{"compound": "SnGe", "space_group": "F-43m", "method": "DFT (PBEsol)", "cell volume per atom [Å^3/atom]": 28.8}
{"compound": "cubic perovskite potassium tantalum oxide", "system": "under biaxial strain of +2% in the (001) plane", "method": "rSCAN", "cell volume per atom [Å^3/atom]": 13.1, "measured": "unstrained KTaO3 (Pm-3m): volume 12.69 Å³/atom (298 K, diffraction)"}
{"compound": "Al2AsInSb2", "space_group": "Cm, no. 8", "method": "MACE-MPA-0 (machine-learned potential)", "cell volume per atom [Å^3/atom]": 29.3}
{"compound": "Hf4N5Nb", "space_group": "Immm, no. 71", "method": "DFT (PBEsol)", "cell volume per atom [Å^3/atom]": 11.2}